Simulation summary

## NbSi3C4 (R3m)
HSE06 hybrid DFT results
calculated band gap: 0.00 eV

## intermetallic V2TaSn (Cmcm), under biaxial strain of -1.5% in the (001) plane
r2SCAN meta-GGA results
calculated band gap: 0.00 eV

## tin silicide (Sn3Si5) (R3m)
HSE12s+SOC results
calculated band gap: 0.00 eV

## CsRb3Se2 (P-4m2), on the lattice of CsRb3S2
GGA-PBEsol results
calculated band gap: 1.84 eV

## indium gallium zinc oxide (InGaZnO4) (R3m), external pressure of 8 GPa
HSE06 hybrid DFT results
calculated band gap: 3.16 eV
experiment: InGaZnO4 (R-3m) at ambient pressure: band gap = 3.27 eV (powder, optical gap)

## Ir3Pd (R-3m)
HSE03 results
calculated band gap: 0.00 eV

## TiTaS3Se (P3m1), on the lattice of HfTaS3Se
HSE06 hybrid DFT results
calculated band gap: 0.00 eV

## reidite (ZrSiO4)
LMBJ results
calculated band gap: 5.31 eV
experiment: ZrSiO4 (phase not stated): band gap = 6.5 eV

## MoPt2-type Ni2V, under biaxial strain of +0.8% in the (010) plane
OFR2 results
calculated band gap: 0.00 eV

## B2NP (P-4m2)
PBE0 results
calculated band gap: 2.12 eV

## intermetallic PtRh3 (Pm-3m)
HSE06 hybrid DFT results
calculated band gap: 0.00 eV

## intermetallic Co2Ni3Ag (P4/mmm), biaxially strained by +1.5% in the (001) plane, cell otherwise fixed
DFT-LDA results
calculated band gap: 0.00 eV

## CaPdRuSi2 (F222)
r2SCAN meta-GGA results
calculated band gap: 0.00 eV

## intermetallic Co2PdAl3 (P4/mmm)
r2SCAN meta-GGA results
calculated band gap: 0.00 eV

## Ga2AsSb (P3m1), at 2 GPa
r2SCAN0 results
calculated band gap: 1.03 eV
experiment: GaAs0.5Sb0.5 (alloy, F-43m) at ambient pressure: band gap = 0.81 eV

## LaGdON (P2/m)
WC results
calculated band gap: 0.00 eV